Q: What does DFT-HSE06 give for VMo3 in Fm-3m (remark: doubtful: it includes the strain energy of another functional's geometry)?
A: The ΔH_f is -0.11 eV atom⁻¹.

Q: What does DFT-PBEsol give for monoclinic Sb2Ga2STe5 in Cm?
A: The N(E) within ~0.2 eV of E_F is 0.160 states/eV per atom.

Q: What does DFT-r2SCAN give for a two-dimensional crystal of Sb4S3Se3 (biaxial strain ε_∥ = +1%)?
A: The hole conductivity effective mass (directional harmonic mean) is 0.389 m_e, the elastic strain energy is 0.851 meV atom⁻¹ and the average in-plane stress σ_2D (+ tensile, − compressive) is 0.402 N/m.

Measurements on SiC (cubic, F-43m) find a smallest direct gap of 6.0 eV (300 K).
Q: What does rMGGAC give for 6H-SiC?
A: The calculated minimum direct band gap is 3.797 eV.

When BiNbO4 (P-1) is measured, the volume is 13.55 Å³/atom (diffraction).
Q: What does DFT-PBEsol give for BiNbO4 in P-1?
A: The V/N is 13.5 A^3/atom.

Q: What does DFT (LDA) give for trigonal Al3SbAs2 in P-3m1 (P-3m1-type order, 17% pairs of dissimilar atoms)?
A: The N(E) within ~0.4 eV of E_F is 0.334 states/eV per atom.

Q: What does DFT-r2SCAN give for tetragonal Mg4CuGa in I422 ((110) plane strained biaxially by +2.4%)?
A: The perpendicular strain ε_⊥ along the (110) normal is -1.272 %.

Q: What does PET-MAD-S 1.6+D3(BJ) (machine-learned potential) give for tetragonal BaLa2Nb2O9 in I4/mmm (+0.5% strain applied along the [100] axis)?
A: The elastic strain energy is 0.246 meV atom⁻¹ and the uniaxial tensile stress (negative in compression) is 1.149 GPa.

Task: estimate the rVV10 result for triclinic C20H16Br4FeS8Se8 in P-1 (-2.4% biaxial strain in (010), no Poisson relaxation) (remark: doubtful: the cell isn't fully relaxed).
Answer: magnetic moment 0.08 Bohr magnetons per atom

Q: What does SOGGA give for monoclinic HfTi5Sn2O in Cm (remark: doubtful: it includes the strain energy of another functional's geometry)?
A: The ΔH_f is -0.95 eV atom⁻¹.

Q: What does PBEsol+SOC give for rhombohedral RbYbSe2 in R-3m (remark: 4f levels left out)?
A: The calculated minimum direct band gap is 2.440 eV.

Q: What does DFT-PBEsol give for tetragonal ScPt5Sb in P4/mmm (+1.2% strain applied along the [100] axis)?
A: The V/N is 17.1 A^3/atom.

Q: What does DFT-HSE06 give for orthorhombic LaPS in Pnma (-1.5% strain applied along the [100] axis)?
A: The a-axis lattice constant is 5.613 angstrom, the lattice parameter b is 5.595 angstrom, the cell parameter along the c axis is 17.36 angstrom, the density is 4.920 g/cm3, the avg. NN distance r_NN is 2.651 angstrom and the d_min(S–first shell) is 2.847 angstrom.

Q: What does DFT-r2SCAN give for Cs2YScSe4 in P-3m1 (+2.4% biaxial strain in the (11-20) plane)?
A: The calculated bandgap is 1.85 eV.

Task: estimate the PBEsol+DMFT result for CoCu7 in P-6m2.
Answer: maximum long-time d-shell magnetic moment in the paramagnetic phase 1.134 μB, maximum instantaneous local moment of a d shell 1.652 μB and mass enhancement m*/m 2.325

Q: What does DFT-r2SCAN give for Nb2PtAg3 in Pmm2?
A: The V/N is 16.8 A^3/atom.

Q: What does r2SCAN+D3(BJ) give for octahydridosilsesquioxane (Si2O3H2)?
A: The strong optical absorption onset E_onset at 10 μm⁻¹ is 7.812 eV, the R(589 nm) is 5.049 %, the 589 nm refractive index is 1.580, the extinction coefficient at 589 nm is 0.000, the 193 nm refractive index is 1.790 and the extinction coefficient at 193 nm is 0.000.

Q: What does DFT-PBEsol give for CuBa2Fe2N3 in C2/c?
A: The magnetic moment is 0.00 Bohr magnetons per atom.

Q: What does DFT-HSE06 give for orthorhombic Mg8SeTe7 in Pmm2 (+1.5% strain applied along the [010] axis)?
A: The CBM effective mass is 0.20 m_e.

Q: What does SevenNet-0 (machine-learned potential) give for trigonal BaZnCu2P2 in P-3m1?
A: The lowest optical-branch frequency at the BZ center (negative for an imaginary mode) is 63.63 cm^-1.

Q: What does r2SCAN+rVV10 give for MgPb3S2Se2 in R-3m?
A: The hole conductivity effective mass (directional harmonic mean) is 0.212 m_e.

Q: What does DFT-PBEsol give for SrPtGa in P213?
A: The V/N is 24.7 A^3/atom.

Q: What does DFT-r2SCAN give for orthorhombic SrCaCuP2 in Cmc21?
A: The V/N is 22.6 A^3/atom.

Q: What does DFT-r2SCAN give for orthorhombic BaPdRhGe2 in F222 (chemically ordered, F222)?
A: The N(E) within ~0.4 eV of E_F is 0.519 states/eV per atom and the energy relative to the I-4m2 ordering is -10.28 meV atom⁻¹.